First-principles data

| crystal | symmetry | system | theory | atomic volume [Å³ per atom] | experimental value |
|---|---|---|---|---|---|
| MnCoNi6 | Pmm2 | - | PBEsol | 10.6 | - |
| stishovite (SiO2) | - | - | PBEsol | 7.9 | volume 7.76 Å³/atom (diffraction) |
| WReO6 (tungsten rhenium oxide) | P4/mmm | +1% axial strain in the [001] direction | PET-OMAD-S (machine-learned potential) | 13.6 | - |
| Hg3SeTe2 | C2221 | - | PBEsol | 32.6 | - |
| ordered NaTa0.5Nb0.5O3 | R3 | - | SevenNet-l3i5 (machine-learned potential) | 12.4 | - |
| ZrWMo | Imma | +0.5% biaxial strain in the (001) plane | PBEsol | 18.0 | - |
| cubic CsPbF3 | Pm-3m | -0.75% uniaxial strain along [001] | PBEsol | 22.1 | unstrained CsPbF3 (Pm-3m): volume 22.12 Å³/atom (diffraction) |
| Pb2TiTaO6 (lead titanium tantalum oxide) | Fm-3m | at p = 4 GPa | PBEsol | 12.4 | - |
| reidite (ZrSiO4) | - | -1% equibiaxial strain in (100) | PBEsol | 9.7 | unstrained ZrSiO4 (I41/a): volume 9.81 Å³/atom (diffraction) |
| Hf2MoTiO8 (hafnium molybdenum titanium oxide) | P-42m | - | CHGNet 0.3.0 (machine-learned potential) | 10.9 | - |
| La3Ga2Al2Cl | Cm | +1.6% uniaxial strain along [010] | PBEsol | 23.8 | - |
| InTe (indium telluride) | P-6m2 | - | PET-OMat-S+D3(BJ) (machine-learned potential) | 35.2 | InTe (Fm-3m): volume 29.22 Å³/atom (diffraction) |
| ordered Sn0.125Ge0.125Si0.75 | P-42m | +2.25% axial strain in the [110] direction | PET-OMat-S (machine-learned potential) | 22.7 | - |
| GdCo4B4 (gadolinium cobalt boride) | P42/nmc | +2.4% axial strain in the [110] direction | MACE-MPA-0 (machine-learned potential) | 9.9 | - |
| Ta2S5 (tantalum sulfide) | Pbam | - | MACE-MPA-0 (machine-learned potential) | 25.3 | - |
| TaW2Mo2C5 (tantalum tungsten molybdenum carbide) | P3m1 | - | r2SCAN | 10.6 | - |
| pyrolusite (MnO2) | - | -1.2% equibiaxial strain in (001) | PBEsol | 8.9 | unstrained MnO2 (P42/mnm): volume 9.25 Å³/atom (diffraction) |
| Si2GeSn | P3m1 | - | GFN1-xTB (tight binding) | 24.8 | - |
| C40 TaSi2 | P6422 | -3% uniaxial strain along [1-100] | PET-OMAD-S (machine-learned potential) | 14.0 | unstrained TaSi2 (P6422): volume 14.47 Å³/atom (diffraction) |
| intermetallic PdCuAuSn | Pmm2 | - | PBE | 17.0 | - |
| cubic GaAs | - | - | MACE-MPA-0 (machine-learned potential) | 23.6 | volume 22.59 Å³/atom (diffraction) |
| VSiC2 | P63mc | - | MACE-MPA-0 (machine-learned potential) | 11.1 | - |
| ordered Al0.4Ga0.6P | R3m | - | PBEsol | 20.2 | - |
| intermetallic TiPdZn2 | P4/mmm | +1.6% equibiaxial strain in (100) | PBEsol | 14.5 | - |